DFT results

formula, symmetry, method, volume [Å³ per atom], observed
In1 Pd1 Zn1, Cmcm, r2SCAN, 17.3, -
Cd4 Se1 Te3, Pmm2, r2SCAN+rVV10, 33.0, -
B2 Mo3, P4/mbm, r2SCAN, 11.4, -
Mn1 O6 Sn2, P4₂/mnm, r2SCAN+U+rVV10, 11.1, -
Cu1 In2 Mn2 Pd3, R3m, r2SCAN, 15.9, -
Ge2 Th1, Cmcm, r2SCAN, 23.6, -
Cu1 Pd2 Ta1, Pmmn, r2SCAN, 14.6, -
low-temperature tetragonal La₂NiO₄, -, r2SCAN+U, 13.7, volume 13.51 Å³/atom (diffraction)
Al7RhRu8O32, P-1, r2SCAN, 9.9, -
Ge2 Hf5 Si2, Pnma, r2SCAN, 18.1, -
Ag16 Mg7 O32 Tl1, I4̄, r2SCAN, 11.6, -
Al2 C1 S1, I4̄2d, r2SCANh, 15.2, -
Pb1 S3, P2₁/m, r2SCAN+rVV10, 26.6, -
Fe2 Ge1 Rh5, Pbam, r2SCAN, 13.6, -
Ga1 P1 Pt5, P4/mmm, r2SCAN, 15.1, -
O4 Sc1 Ti1 V1, P4₃22, r2SCAN+U, 11.7, -
perovskite LaTiO₃, Pnma, r2SCAN, 12.4, volume 12.52 Å³/atom (diffraction)
F4 Mg1 Sr1, Cmc2₁, r2SCAN, 13.3, "F4 Mg1 Sr1 (P21): volume 13.20 Å³/atom (150 K, diffraction)"
S16 Te7 Y1, R3̄m, HSE06+D3, 23.2, -
Al8 As7 Sb1, F4̄3m, r2SCAN, 23.7, -
Cd1 In2 S3 Se1, Imm2, r2SCAN, 24.1, -
Y2Pd4Ga3, Cmce, r2SCAN, 17.8, -
Sb1 Sc1 Te3, R3m, r2SCAN+rVV10, 31.3, -
Nb3N2, C2/m, r2SCAN, 12.4, -